DFT-r2SCAN gives Ag$_{2}$Ca$_{2}$SeTeF$_{2}$ (P4mm) a cell volume per atom of 19.6 Å3/atom. DFT-r2SCAN gives Sc$_{2}$SiGeO$_{7}$ (Imma) a cell volume per atom of 9.6 Å3/atom. MACE-MPA-0 (machine-learned potential) gives Cu$_{2}$Pd$_{5}$NiMn$_{4}$ (I4/mmm) a cell volume per atom of 14.4 Å3/atom. DFT-r2SCAN gives InPd$_{2}$Tb$_{2}$ (P4/mbm) a cell volume per atom of 22.1 Å3/atom. Measurements on USi2 (P6/mmm) find a volume of 20.08 Å³/atom (diffraction). DFT-PBEsol gives β-USi$_{2}$ a cell volume per atom of 17.3 Å3/atom. DFT-PBEsol gives TiRb$_{2}$Cl$_{4}$Br$_{2}$ (I4/mmm) a cell volume per atom of 28.6 Å3/atom. r2SCAN+rVV10 predicts that Ni$_{3}$La$_{2}$Ge (P-6m2) has a cell volume per atom of 19.8 Å3/atom. DFT-r2SCAN predicts that AlCrTi$_{4}$N$_{2}$ (P-6m2) has a cell volume per atom of 13.0 Å3/atom. PET-OMat-S (machine-learned potential) predicts that IrCoNi2Al4 (Pmm2) has a cell volume per atom of 12.5 Å3/atom. DFT-PBEsol gives Ti2Co2In (P4/mbm) a cell volume per atom of 14.2 Å3/atom. r2SCAN+D3(BJ) gives AsP (C2/m) a cell volume per atom of 21.0 Å3/atom. DFT-PBEsol gives Nb$_{3}$CaO$_{8}$ (Cm) a cell volume per atom of 14.1 Å3/atom.